Calculated properties

| formula | symmetry | case | functional | remark | result | experiment |
|---|---|---|---|---|---|---|
| orthorhombic AuCa | #63 | neutral vacant Ca site, calcium chemical potential at its upper limit | r²SCAN | - | E_f 2.35 eV | - |
| CsAgO | I4/mmm | (110) surface, sites: 1 | RPA, on RPBE's structures | relaxed again to a volume 11% larger than its try's | CO adsorption energy (RPA) -1.13 eV | - |
| monoclinic Cl16K7NaPb4 | #8 | - | r²SCAN | - | optical dielectric constant calculated with r2SCAN 2.92 | - |
| orthorhombic Cd2Sn3Sr3 | #63 | - | r²SCAN | - | volume per atom 30.7 Å³ per atom | - |
| orthorhombic LiNaTe | #62 | - | G0W0@r²SCAN | - | calculated G₀W₀ gap 4.19 eV | - |
| tetragonal BeCd4Te5 | #82 | P incorporated on the Te sublattice | a hydrogen-like model (on r²SCAN+rVV10's band mass) | a hydrogen-like estimate | acceptor transition level relative to the valence band maximum 0.06 eV; energy separation between the deepest defect level and the nearest band edge 0.06 eV | - |
| tetragonal AlGaS4Sr | #125 | - | an estimate of Ce³⁺'s light (r²SCAN+U ΔSCF and a learned potential's force constants) | - | estimated Stokes shift of the Ce³⁺ emission 0.09 eV; est. emission FWHM per band (Ce³⁺ doublet, 300 K) 118 meV | - |
| HfNi3Si2 | C2/m | - | r²SCAN | - | enthalpy of formation -0.73 eV/atom | - |
| Ca4Bi6O13 | Amm2 | interstitial I | r²SCAN, against HSE06's band edges | - | E_C − E_D 1.46 eV; acceptor transition level relative to the valence band maximum 1.44 eV; energy separation between the deepest defect level and the nearest band edge 1.44 eV | - |
| rhombohedral As2Te4Zr5 | #166 | - | r²SCAN | - | D_calc 6.75 g/cm3; energy relative to competing phases 22 meV/atom; E_coh 5.08 eV/atom; Fermi-level density of states 0.28 per eV per atom | - |
| AgSnSe2 | R-3m | - | r²SCAN+rVV10 | - | shear modulus of elasticity 30 GPa; E 78 GPa | - |
| orthorhombic Ga2Sc | #65 | - | r²SCAN+rVV10 | - | shear modulus of elasticity 63 GPa; E 151 GPa | - |
| tetragonal BCo2(112) surface | #140 | - | r²SCAN | - | work function Φ 4.46 eV | - |
| orthorhombic Sc3Se(130) surface | #63 | - | r²SCAN | - | surface energy γ 1.08 J/m² | - |
| anglesite (O4PbS) | #62 | - | a search for surface states (r²SCAN) | may differ on a face or cut of like energy | calculated intrusion of empty surface bands into the bulk gap 0.00 eV; calculated band gap narrowing due to occupied surface states 0.00 eV; calculated total in-gap energy width of surface states 0.00 eV | - |
| LuPt2B | P6222 | - | r²SCAN+rVV10 | - | D_calc 15.33 g/cm3; energy relative to competing phases -65 meV/atom; E_coh 6.85 eV/atom; Fermi-level density of states 0.19 per eV per atom | - |
| Ba4SnS5 | R-3m | - | DD-r²SCANH with spin-orbit coupling | - | calculated band gap 2.47 eV | - |
| hexagonal Al5BiCa5 | #187 | - | HSE06 with spin-orbit coupling | - | decrease in the HSE06 bandgap on including SOC 0.00 eV | - |
| orthorhombic AlInN2 | #33 | - | HSE06 | - | calculated direct band gap 2.78 eV; calculated band gap in the presence of spin-orbit coupling 2.77 eV | Al0.5In0.5N (alloy, wurtzite, P63mc): optical gap 2.56 eV (film, sputtered on sapphire, degenerate n-type 10^20-10^21 cm-3, Burstein-Moss shifted) |
| tetragonal Fe2SnU2 | #127 | - | r²SCAN | - | largest local moment 2.12 μB; J_s 0.14 T | - |
| orthorhombic CuKNd2S4(130) surface | #63 | - | r²SCAN | may be polar | surface energy γ 0.69 J/m² | - |
| ZnWO4 | C2/m | - | r²SCAN | - | magnetic moment per atom 0.00 μ_B/atom | - |
| La2Ga6AlB | P-3m1 | - | r²SCAN | - | enthalpy of formation -0.23 eV/atom | - |
| orthorhombic Ir2Si | #62 | - | r²SCAN | - | charge-current spin polarization P_j (majority spin positive) 0.00 %; lowest Drude plasma frequency in any crystal direction 2.72 eV; plasma frequency maximized over polarization directions 3.43 eV; ρλ figure of merit 17.8 10⁻¹⁶ Ω m²; ρλ along the best axis 15.4 10⁻¹⁶ Ω m²; resistivity–mean free path product along the least favorable axis 24.5 10⁻¹⁶ Ω m² | - |
| rhombohedral N4TiZr3 | #166 | S interstitial defect | r²SCAN | - | ΔV on adding one S atom 25.6 Å^3; total magnetic moment of the cell with one extra S atom relative to the pristine cell 0.00 μB | - |
| tetragonal CdMgS4Zn2 | #121 | - | r²SCAN+rVV10 | - | conduction-band density of states effective mass 0.22 m_e; m*_DOS,h 2.30 m_e; closest approach in energy of the next band to the lowest conduction band in the vicinity of the CBM 1.16 eV; m*_e along the lightest axis 0.22 m_e; m*_e along the heaviest axis 0.23 m_e; abs(E_c↑ − E_c↓) 0.00 eV | - |
| orthorhombic Te5Ti | #63 | orbitals: Te Ti | r²SCAN+D4 | - | Te s-orbital weight at E_F in the free-standing layer 4 %; relative Te p orbital weight at the Fermi energy of a free-standing single layer 76 %; Ti s-orbital weight at E_F in the free-standing layer 0.00 %; Ti d contribution to the monolayer DOS at the Fermi level 16 % | - |
| tetragonal AlBi2In | #122 | - | r²SCAN | - | volume per atom 35.2 Å³ per atom | - |
| triclinic Cu4O32TeW7Y4 | #1 | - | HSE06 | - | enthalpy of formation -2.19 eV/atom | - |
| orthorhombic C2HfTa2 | #71 | P interstitial defect | r²SCAN | - | P binding energy (one added atom) 0.71 eV; ΔV on adding one P atom 10.6 Å^3; total magnetic moment of the cell with one extra P atom relative to the pristine cell 0.00 μB | - |
| orthorhombic NbSiTi2 | #63 | neutral vacant Ti site, titanium chemical potential at its upper limit | PBEsol | - | E_f 3.20 eV | - |
| fcc Fe | - | - | r²SCAN | - | D_calc 7.65 g/cm3; energy relative to competing phases 101 meV/atom; Fermi-level density of states 0.76 per eV per atom | density 7.65 g/cm³ (γ, fcc, high-temperature phase) |